{"formula": "beta-magnesium arsenide", "xc": "Slack's formula on r2SCAN's elastic constants", "phonon thermal conductivity at T = 300 K (Slack model) [W m⁻¹ K⁻¹]": 4.56}
{"formula": "ThSc2Co9", "sg": "R-3m", "xc": "r2SCAN+DMFT at 600 K with a fixed double counting, paramagnetic, with an assumed rate for phonons", "remark": "with mostly assumed scattering", "ρ_DMFT(600 K) [μΩ cm]": 85}
{"formula": "LiTi4N4", "sg": "I4/m", "xc": "DFT (r2SCAN)", "calculated band gap Eg [eV]": 0.00}
{"formula": "BaLaCuSe3", "sg": "Pnma", "xc": "r2SCAN+rVV10", "formation enthalpy [eV per atom]": -1.88}
{"formula": "β-gold monoselenide", "sg": "C2/m", "xc": "rev-vdW-DF2", "atomic volume [A^3/atom]": 23.3, "measured": "volume 23.02 Å³/atom (diffraction)"}
{"formula": "K2Pt3SnSe6", "sg": "P-3m1", "xc": "DFT (r2SCAN)", "shear modulus μ [GPa]": 15, "elastic modulus (E) [GPa]": 38}
{"formula": "Sr14Nb6O29 (001) surface", "sg": "P1", "xc": "r2SCAN+rVV10", "remark": "may be polar", "surface energy [J m-2]": 1.11}
{"formula": "BaB4O7", "sg": "Pnma", "xc": "DFT (r2SCAN)", "phonon mean free path at which the normalized cumulative κL reaches 0.5 (BTE with r2SCAN, T = 600 K) [nm]": 28.8, "average LTC at 600 K excluding isotope scattering, from r2SCAN Boltzmann transport calculations [W m⁻¹ K⁻¹]": 5.98, "r2SCAN BTE 4ph share of heat-carrying phonon scattering at T = 600 K [%]": 6.7}
{"formula": "Li2LaTa2O7", "sg": "I4/mmm", "xc": "DFT (r2SCAN)", "B0 [GPa]": 115}
{"formula": "cadmium diarsenide", "sg": "I4_122", "xc": "DFT (r2SCAN)", "ρ_calc [g/cc]": 5.71, "energy relative to competing phases [meV per atom]": -31, "cohesive energy of the solid [eV per atom]": 2.42, "measured": "density 5.88 g/cm³ (tetragonal)"}
{"formula": "K2CuVS4", "sg": "Fddd", "xc": "DFT (r2SCAN)", "calculated band gap Eg [eV]": 1.44}
{"formula": "MgCu2Ga3", "sg": "Immm", "xc": "phonons alone in r2SCAN, at 300 K", "r2SCAN electron mean free path at 300 K [nm]": 8.2}